We ran DFT-HSE06 on the cadmium mercury oxide CdHgO2 in I-42d, tetragonal and found that its theoretical Eg is 0.00 eV.
We ran TM on intermetallic Y2PtCuAl4 in Amm2, orthorhombic (cell parameters taken from Sc2PtCuAl4) and found that its theoretical Eg is 0.00 eV.
When CuIn in P63/mmc (+1.5% uniaxial strain along [1-100]) is calculated with DFT-PBEsol, the theoretical Eg is 0.00 eV.
We ran r2SCAN+D3(BJ) on the magnesium zinc sulfide Mg3ZnS4 in R-3m, rhombohedral (cell parameters taken from Mg3ZnSe4) and found that its theoretical Eg is 2.09 eV.
We ran evGW0@r2SCAN on the scandium tin niobium oxide ScSn2NbO6 in Amm2, orthorhombic and found that its theoretical Eg is 4.01 eV.
We ran DFT-HSE06 on the tin titanium oxide SnTiO3 in R-3m, rhombohedral (cell parameters taken from ZnTiO3) (remark: doubtful: a control may not isolate what it is meant to, or may not be quite as described) and found that its theoretical Eg is 1.10 eV. Measurements on unstrained SnTiO3 (R-3) find a band gap of 1.82 eV (powder, diffuse reflectance).
When Mg4Ga4P3N in I4mm, tetragonal is calculated with DFT-r2SCAN, the theoretical Eg is 0.00 eV.
When Hf3N4 in C2/m (-2.25% biaxial strain in the (001) plane, other dimensions held) is calculated with DFT-HSE06, the theoretical Eg is 1.72 eV. Measurements on unstrained Hf3N4 (I-43d) find a band gap of 1.8 eV (at an unstated temperature, by x-ray absorption and emission).
We ran DFT-HSE06 on CuInSiSe4 in I-4, tetragonal and found that its theoretical Eg is 2.15 eV.
We ran HISS on intermetallic FeRuIr6 in Cmmm, orthorhombic (remark: not the ground state) and found that its theoretical Eg is 0.00 eV.
We ran DFT-HSE06 on Cs2PbClI2Br3 in Fmm2 and found that its theoretical Eg is 0.93 eV.
When Ti2Rh in I4/mmm (-1% biaxial strain in the (100) plane) is calculated with SCAN+rVV10, the theoretical Eg is 0.00 eV. In experiments on unstrained Ti2Rh (phase not stated), the band gap is 0 eV (a metal, no gap).